First-principles data

formula  space group  case  experiment  theory  calculated energy gap [eV]
Gd3O3N  P-31m  -  -  r2SCAN  0.81
Ni4SiTe2  R-3m  -  -  r2SCAN  0.00
BeB2O4  I-42d  -  -  HSE06  9.58
rocksalt potassium fluoride  -  -  band gap 11.0 eV (NaCl structure, approximate value)  HSE06  8.26
Heusler Ru2TiAl  Fm-3m  -  -  r2SCAN  0.00
SrLaTiMoO6  Pc  -  -  r²SCAN+U  1.78
MoZn2Ga  P4/mmm  -  -  r2SCAN  0.00
silver bismuth sulphide (AgBiS2)  P3_121  -  AgBiS2 (alloy, Fm-3m): band gap 0.79 eV (photothermal deflection spectroscopy)  HSE06  1.55
Sr6La2Al4O15 (strontium lanthanum aluminum oxide)  Cc  -  -  HSE06  5.53
rhombohedral C3S  -  -  -  HSE06  4.82
zinc-blende BePo  F-43m  -  -  HSE06  2.24
Cu2SCl  I-42d  -  -  r2SCAN  0.00
MgSnAsP  I212121  -  -  HSEsol  1.71
Ba3Al6Si2O16  P1  -  -  HSE06  5.90
BaCu2O4 (barium copper oxide)  Cmmm  -  -  HSE06  2.73
Be6RuO8  P-42m  -  -  HSE06  2.57
MgHg2CdTe4 (magnesium mercury cadmium telluride)  I-42m  -  -  HSE06  1.11
aluminium orthovanadate (AlVO4)  Cmm2  -  -  r²SCAN+U  1.89
LaNb3O6 (lanthanum niobium oxide)  P6_322  -  -  G0W0 with spin-orbit coupling  2.19
BaLa2O2F4  I4/mmm  -  -  HSE06  5.89
Li16Al4SiTe12  I23  -  -  HSE06  2.59
NaInSb3As  Pnma  -  -  HSE06  0.70
SnSi (tin silicide)  P6_3mc  start: r²SCAN  -  GW (G0W0@r²SCAN)  0.82
K3Li2AlGe2S8  P1  -  -  HSE06  4.14